Formula & Symmetry & System & Functional & Volume [Å³/atom] & observed \\
\hline
BAl3SbAs3 & P3m1 & - & DFT-PBEsol & 22 & - \\
H$_4$Hg$_2$N$_2$BrCl & Pmm2 & -1.2% biaxial strain in the (001) plane & DFT-PBEsol & 15 & - \\
Zr$_2$Ru$_3$PtSi$_2$Ge & Amm2 & - & DFT (r2SCAN) & 15 & - \\
Y3Mg4Al2 & C2/m & - & DFT (LDA) & 23 & - \\
copper indium aluminum oxide Cu$_2$InAlO$_4$ & P2/m & - & DFT (r2SCAN) & 12 & - \\
vanadium iodide VI$_3$ & C2/m & - & r²SCAN+D3(BJ) & 35 & - \\
Mg$_2$Hg$_2$SSe$_3$ & R3m & -1.5% uniaxial strain along [1-100] & hybrid DFT (HSE06) & 27 & - \\
Ga$_4$Al$_2$As$_3$Sb$_3$ & P3m1 & - & DFT (r2SCAN) & 26 & - \\
MoSiC2 & P-4m2 & at 2.5 GPa & DFT-PBEsol & 11 & - \\
cubic Ag$_3$PO$_4$ & - & +1.6% uniaxial strain along [001] & DFT (r2SCAN) & 14 & unstrained Ag3PO4 (P-43n): volume 13.68 Å³/atom (diffraction) \\
C$_9$H$_8$ClNO$_3$ & P$\bar{1}$ & - & r²SCAN+D3(BJ) & 10 & volume 10.76 Å³/atom (120 K, diffraction) \\
hafnium zirconium nitride HfZr$_4$N$_5$ & I4/mmm & +0.75% biaxial strain in the (110) plane & DFT (r2SCAN) & 12 & - \\
CoPt$_3$Al$_{12}$ intermetallic & P4/mmm & -2.25% biaxial strain in the (001) plane & EAM (force field) & 15 & - \\
osmium phosphide OsP$_4$ & C222$_1$ & - & DFT-PBEsol & 15 & - \\
Ruddlesden–Popper Sr$_3$Ti$_2$O$_7$ & - & - & DFT (r2SCAN) & 13 & volume 12.92 Å³/atom (diffraction) \\
Zr2PbP & P63/mmc & -1.5% biaxial strain in the (10-10) plane & DFT-PBEsol & 21 & - \\